Computed values

PBE gives a two-dimensional (2D) nanosheet of Ti3SSe5 a lattice parameter along the a axis of 3.478 Å, a cell parameter along the b axis of 17.99 Å, a mean nearest-neighbour distance of 2.523 Å, a height difference Δz between the highest and lowest atoms of 3.342 Å and an average distance from Ti to its 6 nearest neighbors of 2.564 Å.
PBEsol predicts that neutral Te on the Se site (site 3 of 5) in a sheet of ZrHf2Se5Te (simulation box of 27 atoms) has a height difference Δz between the highest and lowest atoms of 3.477 Å, an average displacement of first-nearest-neighbor atoms away from the defect site of 0.027 Å and a maximum change in position of a host atom of 0.040 Å.
PBEsol predicts that the (10-10) surface plane of CuAl2 (space group P-3m1) (d_slab = 9.8 Å) has a surface energy per unit area of 1.2 J/m².
PBEsol gives the (10-11) surface plane of Y2TeO6 (space group R-3) (d_slab = 4.9 Å) a mean nearest-neighbour distance of 1.967 Å, a separation of the film's two opposite outermost atomic planes of 3.397 Å and a minimum atomic pair distance r_min of 1.888 Å.
HSE06@PBE predicts that the (11-20) surface plane of AlGaP2 (space group P3m1) (d_slab = 5.8 Å) has a VBM depth below vacuum of 6.2 eV.
PBEsol gives the (100) surface plane of MoTaC2 (space group Imm2) (d_slab = 5.9 Å) a surface energy per unit area of 3.2 J/m².
r2SCAN+SOC predicts that WN (space group P63mc) has a DOS within ~0.4 eV of E_F of 0.625 states/eV per atom.
PBE+D3(BJ) gives GaAl3Te2SeS (space group P3m1) a formation energy per atom of -0.5 eV/atom.
PBE+D3(BJ) predicts that a two-dimensional (2D) nanosheet of 1T-HfSe2 (space group P-3m1) (3-layer slab) has a VBM depth below vacuum of 5.4 eV.
r2SCAN+D3(BJ) predicts that the (100) surface plane of Zn5S2Se2Te (space group Imm2) (d_slab = 8.0 Å) has an electron affinity χ of 3.4 eV.
LDA+U gives ZnCdMgTe3 (space group Imm2) a directional harmonic mean hole mass ⟨1/m_h*⟩⁻¹ of 0.247 m_0.
HSE06@PBE gives a two-dimensional (2D) nanosheet of SnSSe (space group P3m1) (1 ML) (remark: doubtful) an electron affinity χ of 4.8 eV.
SevenNet-0 (machine-learned potential) predicts that Al3GaAs2P2 (space group Pm) has a mean atomic volume of 22 A^3/atom.
MS2 gives a two-dimensional (2D) nanosheet of rhombohedral InSe (3-layer slab) a VBM depth below vacuum of 5.7 eV.
LDA predicts that a neutral Cu vacancy in Mg6CuSb (space group Amm2) (32-atom cell, from the pure elements) (remark: doubtful: it includes the strain energy of another functional's geometry) has a defect formation enthalpy ΔH_f of 0.1 eV.
LDA gives a sheet of 1T-HfS2 (space group P-3m1) (4 layers) a VBM depth below vacuum of 6.3 eV.
PBEsol gives neutral Cu on the W site (6-fold site) in W2GaCuO8 (space group P2) (simulation box of 24 atoms) an average displacement of first-nearest-neighbor atoms away from the defect site of 0.080 Å and a maximum change in position of a host atom of 0.153 Å.
r2SCAN+D3(BJ) gives In on the Sn site in 1T-SnSe2 (substituted fraction x = 1/9) (remark: doubtful: the moment doesn't fit the electron count, so bands are partly filled on this k-mesh) a total magnetization of the cell of 0.500 μ_B and a largest single-site spin moment (m_max) of 0.061 μ_B.
revPBE gives the neutral Hf vacancy in rutile HfO2 (simulation box of 24 atoms) a total magnetization of the cell of 3.994 μ_B and a largest single-site spin moment (m_max) of 0.422 μ_B.
PBEsol gives Ga2Tl2SeTe2S (space group Pm) a formation energy per atom of -0.4 eV/atom.
PBEsol predicts that the (10-10) surface plane of wurtzite CdTe (d_slab = 4.0 Å) has an electron affinity χ of 3.5 eV. As measured, CdTe (F-43m) has an electron affinity of 4.28 eV.
PBE gives HgCs2GeCl6 (space group Amm2) a DOS within ~0.4 eV of E_F of 0.042 states/eV per atom.
LAK gives the neutral Sb vacancy in Al3As2Sb (space group Imm2) (30-site supercell, all Δμ = 0 relative to the elemental phases) (remark: doubtful: it includes the strain energy of another functional's geometry) a defect formation enthalpy ΔH_f of 3.3 eV.
PBE+D3(BJ) gives As substituting for S in Pt2SSeTe2 (space group Pm) (12.5% As) a lattice parameter along the a axis of 4.846 Å, a cell parameter along the b axis of 3.881 Å, a unit-cell parameter c of 6.724 Å, a mean dopant-site bond length (CN = 3) of 2.553 Å and a ΔV/V (per-atom volumes) of 0.222 %.